| crystal | space group | system | method | theoretical band gap [eV] | experiment |
|---|---|---|---|---|---|
| dipotassium tetrabromopalladate (K2PdBr4) | I4/mmm | - | rev-vdW-DF2 | 1.15 | K2PdBr4 (P4/mmm): optical gap = 1.82 eV (single crystal, 8 K, optical absorption) |
| caesium bismuth bromide (Cs3Bi2Br9) | P-3m1 | - | vdW-DF-cx | 2.61 | optical gap = 2.6 eV (trigonal layered perovskite derivative, powder, UV-vis diffuse reflectance) |
| CaMg2Sb2 | P-3m1 | - | LDA | 0.65 | - |
| CdHgS2 | P-4m2 | - | M06-HF | 5.75 | - |
| infinite-layer SrCuO2 | P4/mmm | +2.4% uniaxial strain parallel to [110] | HSE06 | 0.00 | unstrained SrCuO2 (phase not stated): optical gap = 1.8 eV |
| NbWSSe3 | P3m1 | P = 8 GPa | HSE06+D3(BJ) | 0.00 | - |
| Al3BNP3 | Cm | - | SCAN0 | 1.84 | - |
| CaMgTl2BrCl5 | P1 | P = 3 GPa | HSE06 | 4.47 | - |
| Ba2AuO2Br | R-3m | - | r2SCANh | 3.32 | - |
| magnesite (magnesium carbonate) | R-3c | P = 10 GPa | HSE06 | 7.18 | - |
| CaZn2Cu4 | I4/mmm | - | LDA | 0.00 | - |
| FePdPt2 | P4/mmm | - | HSE06 | 0.00 | - |
| Sc2InAl2N5 | C2/m | +2% (001) biaxial strain | HISS | 3.53 | - |
| GaAl2N3 | Imm2 | P = 3 GPa | revM06 | 6.33 | GaAl2N3 (alloy, P63mc): band gap = 4.87 eV (film, optical transmittance and reflectance) |
| In3BAsSb3 | R3m | - | HSE06 | 0.00 | - |
| lanthanum diselenide (LaSe2) | P2_1/c | - | r2SCAN | 0.54 | LaSe2 (P21/c): band gap = 1.06 eV (film, optical transmission) |